Calculated properties

Formula; Symmetry; System; Method; Remark; Cell volume per atom [Å^3/atom]; lab value
AuAlBrI3; P1; -; rVV10; -; 36.8; -
chromium; Im-3m; -; ADP (force field); -; 11.9; volume 11.99 Å³/atom (diffraction)
MoZn5; P-62m; -; HISS; -; 14.4; -
Hg4SnSe2Te3; Imm2; -; DFT (PBEsol); -; 26.0; -
W3Ir2Ni; P4/mmm; -; DFT-LDA; -; 13.9; -
LiSb3O4Br2; Amm2; -; r2SCAN meta-GGA; -; 17.6; -
Pt5S8Se2; P-3m1; at 0.5 gigapascals; rev-vdW-DF2; -; 18.3; -
thallium arsenic selenide; R3m; -; DFT (PBEsol); -; 27.8; volume 28.50 Å³/atom (diffraction)
Sr2CoZnO2S2; P3m1; -; CHGNet 0.3.0 (machine-learned potential); -; 19.2; -
Ga4AlN3As2; Cm; -; r2SCAN meta-GGA; -; 15.0; -
AlW3; Immm; -; r2SCAN meta-GGA; -; 15.6; -
In3AlP2As2; P3m1; -; DFT (PBEsol); -; 25.4; -
Rb2MgMnF6; P4/mmm; +1% biaxial strain in the (001) plane; r2SCAN meta-GGA; not the ground state; 14.4; -
MgY2; I4/mmm; +2.25% equibiaxial strain in (100); MEAM (force field); -; 29.5; -
La3Ni2N6; I4/mmm; -; r2SCAN meta-GGA; "not the ground state; doubtful"; 14.1; -
NbNiGe; Pnma; +2% equibiaxial strain in (001); DFT (PBEsol); -; 14.2; -
α-bismuth ferrite; -; +1% equibiaxial strain in (11-20); SevenNet-l3i5 (machine-learned potential); -; 13.1; unstrained BiFeO3 (R3c): volume 12.47 Å³/atom (295 K, diffraction)
Sc4SnTe4; C2/m; -; PET-OMAD-S (machine-learned potential); -; 26.9; -
Al5Sb3Te3; Pmm2; +1% biaxial strain in the (001) plane; r2SCAN meta-GGA; -; 31.5; -
Cd3SnO; Pm-3m; -; SevenNet-0 (machine-learned potential); -; 21.0; -
Au3BrI2; Imm2; -; PET-OMAD-S (machine-learned potential); -; 32.1; -
SnCd3STe3; P3m1; +1.6% equibiaxial strain in (11-20); DFT (PBEsol); -; 33.4; -
K2TlBr3; Immm; -; mBEEF; -; 37.7; -
C10H12N2; Cc; at 1 gigapascals; rVV10; doubtful: the cell isn't fully relaxed; 8.2; C10H12N2 (Cc) at ambient pressure: volume 8.86 Å³/atom (100 K, diffraction)
Sc2C3N6; R-3c; at 10 gigapascals; PET-OMAD-S (machine-learned potential); -; 11.6; -
Ag2GeSSe2; Cmc21; -2.4% equibiaxial strain in (001); DFT (PBEsol); -; 23.0; -
ThTlCuSe3; Cmcm; -; r2SCAN meta-GGA; -; 27.8; volume 26.79 Å³/atom (100 K, diffraction)
CsNa2Cl3; P-3m1; -; DFT (PBEsol); -; 27.2; -
Ir3PtCu2Al10; Amm2; -; PET-MAD-S 1.6 (machine-learned potential); -; 14.0; -
PbC2O4; C2/c; +1.6% biaxial strain in the (010) plane; r2SCAN+rVV10; -; 13.0; -
Al5N3PAs; R3m; at 15 gigapascals; DFT (PBEsol); -; 12.4; -
cubic palladium diselenide; -; at 10 gigapascals; GAM; -; 19.7; PdSe2 (Pbca) at ambient pressure: volume 21.20 Å³/atom (diffraction)